Computed values

Formula & Symmetry & Case & Method & Remark & Result & measured \\
\hline
Cs$_2$Pb$_2$Br$_3$Cl$_3$ & Fmmm, #69 & - & HSE06@PBE & - & calculated E$_{gap}$ 2.10 eV & CsPbBr1.5Cl1.5 (alloy, Pnma): band gap 2.72 eV \\
WIrO$_4$ (100) surface & P$\bar{4}$2$_1$m, #113 & 6.9 Å film & PBEsol & - & surface energy γ 1.34 J/m² & - \\
cubic calcium metastannate & - & - & PBEsol & - & longitudinal sound speed in the polycrystalline material 7.257 km s⁻¹; aggregate shear-wave velocity V$_S$ 4.065 km s⁻¹; θ$_D$ from elastic constants 572.5 K & CaSnO3 (orthorhombic, Pnma): longitudinal speed of sound 6.97 km/s (polycrystal), transverse speed of sound 4.02 km/s (polycrystal) \\
D022 niobium trialuminide & - & Zn atom occupying an Al lattice site (site 2 of 2), 1 in 27 & PBE & doubtful & density of states within about 0.4 eV of the Fermi energy 0.192 states/eV per atom & - \\
HfNi$_2$Si$_2$ & I4/mmm, #139 & neutral Hf-site vacancy, 25-atom cell & PBEsol & - & density of states within about 0.4 eV of the Fermi energy 0.588 states/eV per atom & - \\
B33 ZrNi & Cmcm, #63 & W atom occupying a Zr lattice site, 1 in 12 & PBE & - & density of states within about 0.4 eV of the Fermi energy 0.899 states/eV per atom & - \\
Fe$_2$Ni (10$\bar{1}$0) surface & P$\bar{3}$m1, #164 & 16.8 Å film & LDA & - & mean NN distance 2.329 Å; height difference between the highest and lowest nuclei in the film 15.54 Å; closest atom–atom distance 2.249 Å & - \\
Cd9Zn2HgS12 & Cm & - & r2SCAN & - & E$_{form}$ -0.77 eV per atom & - \\
ordered Cd$_{0.5}$Mg$_{0.5}$S & P3m1, #156 & Ag atom occupying a Cd lattice site, 1 in 9 & r2SCANh & - & calculated largest E$_g$ near the Fermi energy 2.292 eV; calculated highest occupied to lowest unoccupied eigenvalue gap 0.365 eV; net spin magnetic moment per cell 1 Bohr magnetons; maximum atom-resolved spin moment 0.192 Bohr magnetons & - \\
Ge5As3 & Pm-3m & neutral Ge vacancy (next to 6 Ge), 32-atom cell, Ge-rich & PBE & - & defect formation energy 0.57 eV & - \\
Hf$_2$PS$_2$Cl & Pm, #6 & atomically thin sheet, 4 layers & rev-vdW-DF2 & doubtful & ionization energy 5.57 eV & - \\
Ca$_2$CrReO$_6$ & Fm$\bar{3}$m, #225 & - & PBE & doubtful & density 5.918 g/cm^3; mean NN distance 2.093 Å; unit-cell parameter a 7.747 Å; Ca–neighbour distance averaged over the 12 closest atoms 2.739 Å & - \\
GeSiCSn & P-4m2 & neutral Sn-on-Si antisite, 32-atom cell & PBE & - & maximum host-atom displacement 0.284 Å & - \\
B20 CoSi & P213 & (001) surface, 4.4 Å film & r2SCAN & doubtful: it includes the strain energy of another functional's geometry & surface energy γ 2.05 J/m² & - \\
beta-trigermanium tetranitride & P6$_3$/m, #176 & - & PBEsol0 & - & calculated largest E$_g$ near the Fermi energy 4.430 eV; calculated highest occupied to lowest unoccupied eigenvalue gap 4.430 eV & - \\
ordered As$_2$S$_{1.5}$Se$_{1.5}$ & Cm, #8 & - & PBEsol+D3(BJ) & doubtful: it includes the strain energy of another functional's geometry & E$_{form}$ -0.17 eV per atom & - \\